DFT results

PBE predicts that yttrium oxide (YO) in F4̄3m, cubic (+2% (110) biaxial strain) has a volume of 18.9 Å³ per atom.
PBEsol predicts that ζ-Nb₄C₃ has an E_form of -0.63 eV atom⁻¹.
HSE03 gives rutile-type VF₂ (-1% (001) biaxial strain) a calculated band gap E_g of 2.77 eV.
optB86b-vdW gives MoFe2Al in I4/mmm a magnetic moment per atom of 0.00 μB/atom.
MS2 predicts that InAl₂GaPAs₃ in Pm, monoclinic (+1.5% (001) biaxial strain) has a ΔE vs. the undeformed cell of 4.950 meV/atom and an average in-plane stress (tensile positive) of 2.232 GPa.
PBE gives the Ag-Cu-Sn compound Ag₅CuSn₂ in Pm, monoclinic (+1% (001) biaxial strain) a distance from Ag to its farthest first-shell neighbor of 3.094 Å.
optB88-vdW predicts that tungsten molybdenum telluride (WMoTe₄) in Pmma, orthorhombic has a calculated minimum direct energy gap of 0.879 eV.
LAK gives the Mn-Ru-Pt-Pd compound MnRu₃Pt₂Pd₂ in Pmmm, orthorhombic (remark: not the ground state; doubtful) a magnetic moment per atom of 0.09 μB/atom.
Experimentally, unstrained CdSe (P63mc) has a volume of 28.05 Å³/atom (diffraction). PBE gives wurtzite CdSe (-1% strain applied along the [0001] axis) a volume of 29.7 Å³ per atom.
PET-OMAD-S (machine-learned potential) gives K₂Ca₂AsSb in P4mm, tetragonal an E_form of -0.82 eV atom⁻¹.
PBE gives zirconium chromium nickel silicide (Zr₂Cr₂Ni₂Si₅) in Ibam, orthorhombic a lattice parameter a of 7.471 Å, a lattice constant b of 15.97 Å and a cell parameter along the c axis of 5.109 Å.
PBE gives Li₂NbSbO₆ in R3, rhombohedral a volume of 11.9 Å³ per atom.
r²SCAN gives gallium aluminum arsenide (Ga₂AlAs₃) in P3m1, trigonal a harmonic average of the effective mass of holes over crystal directions of 0.170 m0.
EAM (force field) predicts that antifluorite Mg₂Pb (-1.5% (001) biaxial strain) has a ΔE vs. the undeformed cell of -0.579 meV/atom and an average in-plane stress (tensile positive) of 0.226 GPa.
PBE predicts that iridium silicide (IrSi) in P2₁3, cubic has a polycrystalline longitudinal elastic wave velocity v_l of 5.182 km s⁻¹, a speed of sound (shear waves, polycrystal) of 2.513 km s⁻¹ and a Debye temperature (elastic) of 352.6 K.
PBE+U gives V2SnO5 in Cmc21 a lattice parameter a of 14.08 Å, a lattice constant b of 5.009 Å and a cell parameter along the c axis of 5.174 Å.
GLLB-SC predicts that TiMoN₂O₂ in C2/m, monoclinic (+1% (010) biaxial strain) has a CBM effective mass of 1.17 m0.
PET-MAD-S 1.6 (machine-learned potential) predicts that rubidium platinum palladium fluoride (Rb₄PtPdF₁₂) in R3̄m, rhombohedral has a polycrystalline shear modulus in the Voigt-Reuss-Hill approximation of 9.08 GPa, an isotropic Young's modulus in the Voigt–Reuss–Hill (VRH) scheme of 23.85 GPa, a c11 of 33.35 GPa, a c12 of 15.01 GPa, a c13 of 15.09 GPa and a c33 of 34.14 GPa.
LDA predicts that lead gallium niobium oxide (Pb₂GaNbO₆) in Amm2, orthorhombic has a volume of 12.3 Å³ per atom.
PBE predicts that LuGaO3 in P3m1 (-2.4% biaxial strain in the (0001) plane) has a calculated minimum direct energy gap of 1.168 eV.
PBEsol predicts that CoSbO₄ in I4̄m2, tetragonal (+1.6% (100) biaxial strain) (remark: doubtful) has a magnetic moment per atom of 0.17 μB/atom.
PET-OMat-S (machine-learned potential) gives vanadium iron nickel silicide (VFeNiSi) in I4̄m2, tetragonal (under 16 GPa) a volume of 10.7 Å³ per atom.
PBE gives TiNbCl6 in Fm-3m (at 4 GPa) a DOS within ~0.2 eV of E_F of 0.590 states/eV per atom.
LDA predicts that ScInTiSiO₇ in P1, triclinic has a CBM effective mass of 0.89 m0.